DFT results

1. PtSe2 [C2/m]: rev-vdW-DF2 mean atomic volume 21.6 Å^3/atom; vs experiment: PtSe2 (P-3m1): volume 20.18 Å³/atom (diffraction)
2. Cd3HgS3Se [Cm], (010) surface, 4.2 Å film: DFT-HSE06 electron affinity χ 3.56 eV
3. Ca3IrAl3Si2, (10-10) film, about 12 Å thick (on the ordered crystal's own axes), with Mg for the outermost Ca: BLYP density of electronic states g(E) within roughly 0.2 eV on either side of the Fermi level 0.482 states/eV per atom
4. Sr2IrPt3Ge4 [P-4m2], neutral Sr_i, 30-atom cell, from the pure elements: DFT-HSE06 (remark: doubtful: it includes the strain energy of another functional's geometry) E_form 4.09 eV
5. 1T-NbS2 [P-3m1], Ru_Nb, 1 in 9: DFT (LDA) density of electronic states g(E) within roughly 0.4 eV on either side of the Fermi level 0.412 states/eV per atom
6. Rb2GeClI3 [Immm]: DFT-r2SCAN E_f -1.35 eV atom⁻¹
7. Ca2MgZn4Al3 [P-4m2], neutral V_Zn (site 1 of 3), 30-atom cell, from the pure elements: DFT-HSE06 (remark: doubtful: it includes the strain energy of another functional's geometry) E_form 0.76 eV
8. Ba2Ir3O9 [I23]: DFT-r2SCAN density of electronic states g(E) within roughly 0.4 eV on either side of the Fermi level 0.516 states/eV per atom
9. TaW2MoP4 [P3m1], B_P (next to 3 Mo and 3 W), 1 in 16: DFT-r2SCAN cell length a 3.234 angstrom, cell parameter along the c axis 12.86 angstrom, doped-site bond distance d_avg, averaged over the 6 nearest neighbours 2.364 angstrom, atomic volume change ΔΩ/Ω0 -1.432 %
10. La4Sn2O [I4/mmm]: DFT-HSE06 (remark: doubtful: it includes the strain energy of another functional's geometry) E_f -1.43 eV atom⁻¹
11. matlockite-type BaFCl [P4/nmm]: DFT-HSE06 theoretical smallest direct gap 6.754 eV
12. BaPdSn (001) surface [P2_13], 10.6 Å film: DFT-HSE06 density of electronic states g(E) within roughly 0.2 eV on either side of the Fermi level 0.437 states/eV per atom
13. Co9PdB4P2 [P1], close pair: DFT-HSE06 density of electronic states g(E) within roughly 0.4 eV on either side of the Fermi level 0.159 states/eV per atom, spin polarization near the Fermi level 25.24 %, net spin magnetisation per cell 24.02 Bohr magnetons, largest atomic spin magnetic moment 1.728 Bohr magnetons
14. ordered Sn0.5Si0.5 [P6_3/mmc]: DFT-r2SCAN theoretical band gap Eg 0.50 eV
15. ZnAl2O4 spinel, Ag_Al, 1 in 8: DFT-PBEsol (remark: doubtful: the moment doesn't fit the electron count, so bands are partly filled on this k-mesh) net spin magnetisation per cell 1.541 Bohr magnetons, largest atomic spin magnetic moment 0.565 Bohr magnetons
16. YPd4Sb2 [P4_2/mnm]: rMS-RPBEl density of electronic states g(E) within roughly 0.4 eV on either side of the Fermi level 0.482 states/eV per atom
17. Sr2CaIn2As4 (110) surface [C2/m], 8.1 Å film: mTASK valence band maximum below the vacuum level 3.98 eV
18. Y3Cu4Zn2 (010) surface [C2/m], 8.5 Å film: DFT-r2SCAN E_surf 1.35 J/m2
19. Ge2BiSb3Se8 [Pm]: rev-vdW-DF2 mean atomic volume 26.4 Å^3/atom
20. chalcopyrite CuAlSe2, B_Al, 1 in 8: DFT-r2SCAN ΔE_sub 2.62 eV
21. TaMo2B2 [P4/mbm], Al_B, 1 in 12: DFT-r2SCAN density of electronic states g(E) within roughly 0.4 eV on either side of the Fermi level 0.408 states/eV per atom
22. RuRh2Pt6 [C2/m], (100) surface, 8.2 Å film: r2SCAN+SOC E_surf 2.26 J/m2
23. ScIn3Al4N8 [P3m1]: BEEF-vdW E_f -0.74 eV atom⁻¹
24. MgPb2SSe2 [P3m1]: DFT-PBEsol (remark: doubtful: the gap is so narrow that the bands may be inverted) harmonic average of the effective mass of holes over crystal directions 0.197 mₑ